monoclinic BaMgBi2Sb2 (Cm) by DFT-PBE → theoretical density 6.671 g/cm³, mean nearest-neighbor separation 3.111 Å, a-axis lattice constant 10.66 Å, unit cell dimension b 4.290 Å, lattice parameter c 9.702 Å, β (conventional cell) 112.5 degrees
rhombohedral YTlO3 (R32), lattice parameters set to YInO3 values by HSEsol → calculated minimum direct band gap 2.705 eV
monoclinic SnGeSi6O16 (C2) by DFT-PBE → hole eff. mass (directional harmonic avg.) 3.362 m0
Ta3Sn (P63/mmc) by DFT-PBEsol → mean atomic volume 18.5 Å3/atom [measured: Ta3Sn (Pm-3n): volume = 18.36 Å³/atom (diffraction)]
trigonal Bi8Se3S (P3m1) by r2SCAN+D3(BJ) → formation energy -0.18 eV/atom
D88 pentamolybdenum trisilicide, uniaxially strained by -3% along [0001] by DFT-r2SCAN → mean transverse strain ε_trans 0.829 %
Cs2CuScCl6 (P-3m1), -1.5% biaxial strain in the (11-20) plane, other dimensions held by DFT-PBEsol → mean nearest-neighbor separation 2.692 Å, minimum first-shell distance around Sc 2.469 Å, longest Sc–neighbour distance in the first coordination sphere 2.473 Å
SnGeSe4, 2D sheet, in-plane εxx = εyy = +2.4% by DFT-PBEsol (remark: doubtful) → CBM effective mass 0.36 m0
tetragonal WMoO6 (P4cc) by PET-MAD-S 1.6 (machine-learned potential) → mean atomic volume 13.7 Å3/atom
orthorhombic TaNbN2 (Imm2) by DFT-PBE (remark: doubtful) → direction-averaged optical dielectric constant 22.82, isotropically averaged refractive index n(λ → ∞) 4.777
HfZrTi2O8 (Pm), +1% uniaxial strain along [001] by MACE-MPA-0+D3(BJ) (machine-learned potential) → energy relative to the unstrained structure 0.251 meV per atom, uniaxial normal stress (compression negative) 0.425 GPa
MnP-type nickel monosilicide (Pnma) by DFT-PBE → mean atomic volume 12.2 Å3/atom [measured: volume = 12.09 Å³/atom (diffraction)]
tetragonal SrPbTi2O6 (I4mm) by r2SCANh → calculated band gap 3.05 eV [measured: Pb0.5Sr0.5TiO3 (alloy): optical gap = 3.55 eV (film)]
orthorhombic Ca2CoGaO5 (Ima2) by DFT-r2SCAN → magnetization M 0.00 μB per atom
triclinic Zn4SSe3 (P1), Cm ordered phase, 42% dissimilar pairs by HSE06@PBE → calculated band gap 2.43 eV
monoclinic TaVO5 (P2/m) by DFT-HSE06 → calculated band gap 2.23 eV